Calculated properties

Within r2SCAN, ScTi3As2 (space group I4mm) is found to have a volume per atom of 16.9 Å³ per atom.
The point defect P_S (next to 6 Pb) in Pb₃Sn₂S₅ (space group C2/m, monoclinic) (1/15 substitution) was studied in r2SCAN, where its unit cell dimension a equals 7.233 angstrom, its b lattice parameter equals 20.91 angstrom, its unit-cell parameter c equals 4.157 angstrom, its average distance from the impurity site to the 6 nearest atoms equals 2.878 angstrom and its per-atom volume change ΔV/V0 equals -0.891 %.
Within HSE06, ThRh₂B₂C (space group I4/mmm, tetragonal) is found to have a density of states N(E) averaged over approximately EF ± 0.2 eV of 0.145 states/eV per atom.
Within r2SCAN, the point defect In_Mn in B2 NiMn (1/16 substitution) is found to have a unit cell dimension a of 2.933 angstrom, an average distance from the impurity site to the 8 nearest atoms of 2.608 angstrom and a per-atom volume change ΔV/V0 of 1.465 %.
O substituting for N (next to 4 Sc and 2 Zr) in Sc3ZrN4 (space group Cmmm) (1 in 16) was studied in LDA, where its density of states N(E) averaged over approximately EF ± 0.4 eV equals 0.183 states/eV per atom.
The neutral point defect V_Cu (site 3 of 3) in RuCu₃Al₈ (space group C222, orthorhombic) (supercell of 36 atoms) was studied in optB88-vdW, where its density of states N(E) averaged over approximately EF ± 0.4 eV equals 0.418 states/eV per atom.
Within HSEsol, TlO₃Cl (space group R3m, rhombohedral) is found to have a calculated energy band gap of 5.55 eV.
The point defect Sn_Bi (8-fold site) in Ba₂ZnBi₂ (space group Cmc2₁, orthorhombic) (1/12 substitution) was studied in r2SCAN, where its calculated HOMO-LUMO gap equals 0.000 eV.
a ZrRu₂Si₂(100) slab (space group I4/mmm, tetragonal) (slab thickness = 4.1 Å) was studied in r2SCAN+SOC, where its density of states N(E) averaged over approximately EF ± 0.2 eV equals 0.981 states/eV per atom.
Within LDA, a CaPdNiP₂(100) slab (space group I4̄m2, tetragonal) (slab thickness = 8.0 Å) is found to have a density of states N(E) averaged over approximately EF ± 0.2 eV of 0.423 states/eV per atom.
The point defect Sn_Ge in Ni₂Ge (space group P6₃/mmc, hexagonal) (1/12 substitution) was studied in TM, where its density of states N(E) averaged over approximately EF ± 0.4 eV equals 0.580 states/eV per atom.
MnBeTe₂ (space group Cm, monoclinic) was studied in PBEsol+SOC (remark: not the ground state), where its highest spin moment of any atom equals 4.289 μ_B and its max. abs. orbital moment on a single atom equals 0.023 μ_B.
Within mBEEF, the neutral point defect Bi_Li in LiSn₂BiSe₄ (space group P2/m, monoclinic) (32-atom supercell, elemental reference states) (remark: doubtful: it includes the strain energy of another functional's geometry) is found to have a formation energy E_f of 2.73 eV.
Mg₂CdZnS₄ (space group P3m1, trigonal) was studied in r2SCAN, where its unit cell dimension a equals 3.987 angstrom and its unit-cell parameter c equals 26.19 angstrom.
MgSc₅Zn₄ (space group P4/mmm, tetragonal) was studied in PBEsol, where its volume per atom equals 19.0 Å³ per atom.
Within vdW-DF-cx, Ag substituting for Mn in MnGa2Se4 (space group I-4) (1 in 5) (remark: doubtful: it includes the strain energy of another functional's geometry) is found to have a substitution energy of 0.98 eV.
Tl₂SeSO₄F₂ (space group Pm, monoclinic) was studied in r2SCAN, where its E_mix (ref. TlSeO₂F and TlSO₂F, both P21/m) equals 0.521 meV/atom.
Within HSE06, AgFeF₄ (space group Cmcm, orthorhombic) (remark: not the ground state) is found to have a calculated largest Eg near the Fermi energy of 3.061 eV, a calculated HOMO-LUMO gap of 3.061 eV and a highest spin moment of any atom of 4.252 μ_B.
HfPd₄Al₃ (space group R3̄m, rhombohedral) was studied in PBEsol, where its K0 equals 169 GPa.
Within SevenNet-l3i5 (machine-learned potential), IrRhZnGa (space group F-43m) is found to have a ΔEf of -0.49 eV atom⁻¹.
Within r2SCAN, a (110)-oriented film of IrRh₄ (slab thickness ca. 8 Å, Miller indices {210} in the underlying cubic lattice, Co substitution at the outermost Rh positions) is found to have a density of states N(E) averaged over approximately EF ± 0.2 eV of 1.182 states/eV per atom, an electron spin polarization in an energy window around EF of -3.43 % and a highest spin moment of any atom of 2.178 μ_B.
a BaOsCoO₆(112̄0) slab (space group P312, trigonal) (slab thickness = 5.1 Å) was studied in HSE06, where its net magnetic moment μ equals 0.33 μ_B/atom.
Within r2SCAN, Zr₈Zn₄In₃Ga (space group Immm, orthorhombic) is found to have a density of states N(E) averaged over approximately EF ± 0.4 eV of 0.680 states/eV per atom.
MnCo₃Al₂ (space group P4/mmm, tetragonal) was studied in PBEsol, where its calculated energy band gap equals 0.00 eV.
An ultrathin sheet of GaGeSe (space group R3̄m, rhombohedral) (2 ML) was studied in HISS, where its calculated Eg^dir equals 1.581 eV.
The point defect Zn_Si in SrAgCuSi₂ (space group I4̄m2, tetragonal) (1/10 substitution) was studied in PBEsol, where its density of states N(E) averaged over approximately EF ± 0.4 eV equals 0.353 states/eV per atom.
The point defect Bi_Pd in PdIn (space group Pm3̄m, cubic) (1/16 substitution) was studied in HSE06, where its substitution energy equals 3.33 eV.
Pt (space group P6₃/mmc, hexagonal) was studied in MEAM (force field), where its volume per atom equals 15.0 Å³ per atom. Measurements on Pt (Fm-3m) find a volume of 15.08 Å³/atom (diffraction).
Within BEEF-vdW, the point defect Pd_Cu in SrPt₂CuGa (space group I4̄m2, tetragonal) (1/5 substitution) is found to have a density of states N(E) averaged over approximately EF ± 0.4 eV of 0.427 states/eV per atom.
Within HISS, a Ti₂InN MAX phase(101̄0) slab (slab thickness = 13.2 Å) is found to have a density of states N(E) averaged over approximately EF ± 0.2 eV of 0.429 states/eV per atom.
The point defect In_Si in sinoite (Si₂N₂O) (1/16 substitution) was studied in PBEsol, where its substitution energy equals 6.11 eV.
Within r2SCAN, the point defect P_O (next to 6 Ba) in Ba₃NiO₄ (space group R3̄c, rhombohedral) (1/16 substitution) is found to have a unit cell dimension a of 8.046 angstrom, a unit-cell parameter c of 16.56 angstrom, an average distance from the impurity site to the 6 nearest atoms of 3.014 angstrom and a per-atom volume change ΔV/V0 of 4.963 %.